DFT results

| Crystal | Symmetry | Case | Functional | Remark | Result | lab value |
|---|---|---|---|---|---|---|
| sodium cobalt oxide Na$_{4}$CoO$_{4}$ | #2 | neutral sodium vacancy (site 3 of 4), 36-atom cell | r2SCAN | not the ground state | net spin magnetisation per cell 19 Bohr magnetons; largest atomic spin magnetic moment 3.071 Bohr magnetons | - |
| niobium sulfide Nb$_{5}$S$_{2}$ | #139 | (110) facet, 9.5 Å film | BLYP | - | work function φ 3.53 eV | - |
| La2Ni7 | R-3m | - | PBEsol | - | density of states N(E) averaged over approximately E$_{F}$ ± 0.4 eV 0.966 states/eV per atom; spin polarisation near the Fermi level -15.03 %; largest atomic spin magnetic moment 0.278 Bohr magnetons | La2Ni7 (hexagonal Ce2Ni7 type, P63/mmc): ordered moment = 0.12 μB (single crystal, for Ni, magnetization) |
| BaSeS | Cmcm | sheet, 2 layers | r²SCAN+D3(BJ) | - | cleaving energy 0.38 J m⁻² | - |
| lithium lutetium sulfide LiLuS$_{2}$ | #141 | (001) facet, 8.1 Å film | WC | - | valence band maximum below the vacuum level 4.97 eV | - |
| barium platinum germanide BaPtGe$_{3}$ | #107 | (100) facet, 9.1 Å film | BEEF-vdW | doubtful: it includes the strain energy of another functional's geometry | specific surface energy 0.68 J m⁻² | - |
| ordered Cd$_{2}$SnSe$_{0.5}$S$_{3.5}$ | #6 | - | optPBE-vdW | doubtful: it includes the strain energy of another functional's geometry | enthalpy of mixing ΔH$_{mix}$ from the I-42m end members Cd$_{2}$SnSe$_{4}$ and Cd$_{2}$SnS$_{4}$ 1.389 meV per atom | - |
| Mo-Co-Pt compound Mo$_{6}$CoPt | #123 | - | SCAN+rVV10 | - | density of states N(E) averaged over approximately E$_{F}$ ± 0.4 eV 0.951 states/eV per atom | - |
| GeNi$_{6}$Te$_{2}$(100) | #107 | 5.5 Å film | optPBE-vdW | - | work function φ 4.74 eV | - |
| PtTe2 | P-3m1 | Ge substituting for Pt, 1 in 9 | SOGGA11 | doubtful: it relaxed to a cell whose proportions differ from the given one's by over 8% | density of states N(E) averaged over approximately E$_{F}$ ± 0.4 eV 0.391 states/eV per atom | - |
| calcium cobalt vanadium oxide CaCo$_{3}$V$_{4}$O$_{12}$ | #204 | - | LDA | - | density of states N(E) averaged over approximately E$_{F}$ ± 0.4 eV 0.969 states/eV per atom; spin polarisation near the Fermi level -43.03 %; largest atomic spin magnetic moment 1.695 Bohr magnetons | - |
| Ti-Ir-Rh-Ga compound TiIrRhGa | #119 | - | PBEsol | - | lattice parameter along the a axis 4.060 Å; cell length c 6.786 Å | - |
| barium zirconium tantalum oxide Ba$_{3}$ZrTa$_{2}$O$_{9}$ | #123 | neutral barium vacancy (site 1 of 2), 30-atom cell | r2SCAN | - | average nearest-neighbor outward relaxation at the defect site 0.061 Å; max. displacement of host atoms 0.143 Å | - |
| CaCo2Sn2 | I4/mmm | (101) surface, 3.9 Å film | PBEsol | - | specific surface energy 1.15 J m⁻² | - |
| Hf$_{2}$S$_{4}$SeTaTe | #8 | - | optB88-vdW | - | ΔH$_{f}$ -1.29 eV per atom | - |
| Al$_{5}$As$_{5}$GaSb | #156 | neutral arsenic antisite on the aluminum site (site 1 of 5), 48-atom cell | DD-RSH-CAM | - | calculated largest energy gap near the Fermi level 0.541 eV; calculated E$_{LUMO}$ − E$_{HOMO}$ 0.541 eV; net spin magnetisation per cell 0.000 Bohr magnetons; largest atomic spin magnetic moment 0.000 Bohr magnetons | - |
| Na$_{2}$Se$_{4}$SiZn | #82 | - | HISS | - | calculated energy gap 3.69 eV | - |
| Hf-Pd-In compound HfPd$_{2}$In | #123 | aluminum replacing indium, under +1.6% of biaxial strain in the (001) plane (on the ordered crystal's own axes), 1 in 8 | PBEsol | - | density of states N(E) averaged over approximately E$_{F}$ ± 0.4 eV 0.525 states/eV per atom | - |
| Pt$_{3}$S$_{5}$Se | #8 | 2D slab, 1 layer | mTASK | - | hole effective mass (harmonic mean over directions) 1.351 m_0 | - |
| zirconium tantalum carbide ZrTa$_{4}$C$_{5}$ | #139 | (001) facet, 11.2 Å film | optB88-vdW | - | work function φ 3.94 eV | Ta0.8Zr0.2C (alloy): work function = 4.01 eV (polycrystal, 1800 K, effective work function for A = 120 A/cm2/K2, vacuum hot-pressed, thermionic emission) |
| BaRh2GeP | I4mm | (100) surface, 8.0 Å film | HSE12s+SOC | - | work function φ 3.86 eV | - |
| CaPdPtGe2 | I-4m2 | Co substituting for Pd, 1 in 5 | PBEsol | - | density of states N(E) averaged over approximately E$_{F}$ ± 0.4 eV 0.540 states/eV per atom; spin polarisation near the Fermi level -2.68 %; net spin magnetisation per cell 0.640 Bohr magnetons; largest atomic spin magnetic moment 0.599 Bohr magnetons | - |
| Sc2InSe | R-3m | - | SevenNet-l3i5 (machine-learned potential) | - | volume per atom 22.0 Å³/atom | - |
| UPS | P4/nmm | (100) surface, 5.6 Å film | PBEsol | - | specific surface energy 1.48 J m⁻² | - |
| Mn-Ru-Co-Sn compound MnRuCoSn | #216 | (110) facet, 6.4 Å film | PBEsol | - | magnetic moment per atom 0.99 μB/atom | - |
| Ru3CuAl6 | Amm2 | (010) surface, 8.7 Å film | r²SCAN+D3(BJ)-ATM | - | calculated energy gap 0.00 eV | - |
| cerium palladium phosphide CePdP | #194 | - | r2SCAN | - | magnetic moment per atom 0.33 μB/atom | - |
| hexagonal La2O3 | P-3m1 | Ti substituting for La, 1 in 18 | PBEsol | - | net spin magnetisation per cell 0.998 Bohr magnetons; largest atomic spin magnetic moment 0.505 Bohr magnetons | - |
| CaLa4N4 | I4/m | (101) surface, 8.9 Å film | PBEsol | - | specific surface energy 0.68 J m⁻² | - |
| NaLaTi$_{2}$O$_{6}$ (sodium lanthanum titanate) | #146 | neutral titanium vacancy (site 1 of 2), 40-atom cell | PBE0 | - | calculated largest energy gap near the Fermi level 1.865 eV; calculated E$_{LUMO}$ − E$_{HOMO}$ 0.000 eV; net spin magnetisation per cell 4 Bohr magnetons; largest atomic spin magnetic moment 0.869 Bohr magnetons | - |
| CdF$_{8}$H$_{4}$Sr | #22 | - | PBEsol | - | strong-absorption onset (α = 10 μm⁻¹) 6.650 eV; 589 nm reflectivity 3.685 %; refractive index at a wavelength of 589 nm 1.475; extinction coefficient at 589 nm 0.000; refractive index at a wavelength of 193 nm 1.717; extinction coefficient at 193 nm 0.109 | - |
| Co-Ni compound CoNi | #59 | - | rMS-RPBEl | - | density of states N(E) averaged over approximately E$_{F}$ ± 0.4 eV 0.844 states/eV per atom; spin polarisation near the Fermi level -65.62 %; largest atomic spin magnetic moment 1.883 Bohr magnetons | CoNi (Fm-3m): ordered moment = 1.8 μB (for Co, neutron diffraction) |